1. Al5Cu4Co [No. 12]: MACE-MPA-0 (machine-learned potential) (remark: without LO-TO splitting) highest zone-center phonon frequency 376 cm⁻¹
2. NiVSi3 [No. 65]: PBEsol (remark: without LO-TO splitting) highest zone-center phonon frequency 550 cm⁻¹
3. C7H6N4Se3 [No. 2]: rVV10 (remark: without LO-TO splitting) highest zone-center phonon frequency 3086 cm⁻¹
4. Al4TlRh5 [No. 123]: PET-OMat-S (machine-learned potential) (remark: without LO-TO splitting) highest zone-center phonon frequency 387 cm⁻¹
5. Ge2H6O2Te [No. 63]: rVV10 (remark: without LO-TO splitting) highest zone-center phonon frequency 2129 cm⁻¹
6. TaHfO4 [No. 113]: PET-OMat-S (machine-learned potential) (remark: without LO-TO splitting) highest zone-center phonon frequency 637 cm⁻¹
7. Cu3SbS4 [No. 215]: PET-MAD-S 1.6 (machine-learned potential) (remark: without LO-TO splitting) highest zone-center phonon frequency 337 cm⁻¹ [experimental value: Cu3SbS4 (I-42m): highest zone-centre phonon 340 cm⁻¹ (nanostructure, micro-Raman)]
8. AlInTeSe2 [No. 8]: PET-OMat-S+D3(BJ) (machine-learned potential) (remark: without LO-TO splitting) highest zone-center phonon frequency 385 cm⁻¹